Ti5Se6Te4 (space group P-3m1) by HISS → DOS near E_F (about ±0.4 eV) 0.247 states/eV per atom
Zr2AlC MAX phase by r2SCAN+SOC → cell volume per atom 17 Å³/atom
TiMoCo6 (space group P-6m2) by LAK → theoretical band gap 0.0 eV
PtP (space group R-3m), -3% biaxial strain in the (0001) plane by SCAN → DOS near E_F (about ±0.2 eV) 0.504 states/eV per atom, mean carrier speed at the Fermi energy 6.028 10⁵ m/s
Ti4O5 (space group I4/m), under biaxial strain of -2% in the (100) plane by PET-OMat-S (machine-learned potential) → cell volume per atom 10 Å³/atom
Ag2BiAsSe4 (space group Imma), at 1 GPa by r²SCAN → length of lattice vector a 7.934 Å, cell length b 8.141 Å, unit-cell parameter c 11.34 Å, mass per unit volume 7.395 g/cm^3, mean nearest-neighbour distance 2.804 Å, shortest center-to-vertex distance in the Ag coordination polyhedron 2.770 Å
TiNbN2 (space group P4/mmm), +1.6% biaxial strain in the (001) plane, other dimensions held by GGA-PBEsol → DOS near E_F (about ±0.2 eV) 0.472 states/eV per atom, mean carrier speed at the Fermi energy 7.805 10⁵ m/s, avg. in-plane stress (+ = tension) 11.76 GPa
ReCoGe (space group P-62m) by GGA-PBEsol → lowest zone-center optical phonon frequency (negative if imaginary) 90.13 1/cm
Cs3Ag2I (space group P4/mmm), uniaxially strained by -1.5% along [100] by GGA-PBEsol → cell volume per atom 42 Å³/atom
CdGaAlSe2TeS (space group P1) by GGA-PBEsol → heat of formation -0.6 eV/atom
Na2MnF6 (space group C2/m), using the Ag2MnF6 cell parameters by PBEsol+DMFT → theoretical band gap 3.0 eV
brookite TiO2 (space group Pbca), shear strain of +6.75% between the [010] and [001] directions by GGA-PBEsol → m_h* (harmonic average over directions) 1.634 m_0, total energy per atom referenced to zero strain 12.97 meV atom⁻¹, shear stress 5.676 GPa [measured: unstrained TiO2 (anatase, I41/amd): hole mass = 0.8 m_e (298 K)]
C7H6N4Se (space group P-1) by r2SCAN+D4 (remark: doubtful) → CBM effective mass 4.80 m_0
Ti3Pt12Cu (space group P4/mmm), using the Mn3Pt12Cu cell parameters by GGA-PBEsol → second-order elastic constant C33 394.2 GPa, second-order elastic constant C44 145.4 GPa, ν (Hill average) 0.317, longitudinal sound speed in the polycrystalline material 4.906 km s⁻¹, aggregate shear-wave velocity V_S 2.539 km s⁻¹, θ_D from the mean sound velocity 347.6 K
C2F6S (space group P2_1/m) by SevenNet-0 (machine-learned potential) (remark: doubtful: it includes the strain energy of another functional's geometry) → heat of formation -1.0 eV/atom
C28H12F4N4O2S2 (space group P-1), at 4 GPa by LMBJ (remark: doubtful) → CBM effective mass 1.41 m_0
ScGe3BiTe6 (space group R3m) by v2-sregTM → theoretical band gap 0.0 eV
GaAl4As4Sb (space group Imm2), under biaxial strain of +1.5% in the (001) plane by GFN1-xTB (tight binding) → total energy per atom referenced to zero strain 2.123 meV atom⁻¹, avg. in-plane stress (+ = tension) 0.955 GPa
Ta4Os2NiPdSn4 (space group I-4), under biaxial strain of +1.5% in the (001) plane by r2SCAN0+SOC → theoretical band gap 1.3 eV
PbN3Br (space group P2_1/m) by r2SCANh → energy at which optical absorption first reaches 10 per micrometre 3.979 eV, reflectance (589 nm) 17.53 %, real refractive index (589 nm) 2.441, optical extinction coefficient at a wavelength of 589 nm 0.000, real refractive index (193 nm) 1.838, optical extinction coefficient at a wavelength of 193 nm 1.880
chalcopyrite AgAlSe2 (space group I-42d), +1% biaxial strain in the (001) plane by AM05 → total energy per atom referenced to zero strain 0.826 meV atom⁻¹, avg. in-plane stress (+ = tension) 0.548 GPa
FeCo3Pd (space group P-1), +1.5% strain along the [010] axis, no transverse cell relaxation by r²SCAN → net spin moment 1.7 μ_B/atom
C3S8 (space group P-1) by HSE06+D3 → cell volume per atom 22 Å³/atom [measured: volume = 20.98 Å³/atom (diffraction)]
ZrTiSe2S2 (space group P2/m) by SCAN+rVV10 (remark: doubtful: it includes the strain energy of another functional's geometry) → heat of formation -1.5 eV/atom
In5AlN3P3 (space group P3m1) by MS-B86bl → DOS near E_F (about ±0.4 eV) 0.057 states/eV per atom
K2CaMnV2O8 (space group P-3m1) by PET-OMat-S (machine-learned potential) → second-order elastic constant C44 9.72 GPa, ν (Hill average) 0.329, longitudinal sound speed in the polycrystalline material 5.453 km s⁻¹, aggregate shear-wave velocity V_S 2.751 km s⁻¹, θ_D from the mean sound velocity 375.8 K
V11Co (space group Immm), uniaxially strained by -2.4% along [001] by HSE → cell volume per atom 13 Å³/atom
Mo2ReSnS8 (space group Pmm2), Pmm2 ordering, 57% unlike pairs by rVV10 → cell volume per atom 20 Å³/atom
MnPdSeS3 (space group Cm) by rSCAN → net spin moment 0.5 μ_B/atom
CeSc2In3 (space group P4/mmm), using the CeY2In3 cell parameters by PBEsol+U+SOC → theoretical band gap 0.0 eV
Pd3Si (space group Pm-3m) by GGA-PBEsol → lowest zone-center optical phonon frequency (negative if imaginary) 70.27 1/cm
CH3N3O2Se (space group P-1), under biaxial strain of -0.8% in the (010) plane by r2SCAN+D3(BJ) (remark: doubtful) → CBM effective mass 3.58 m_0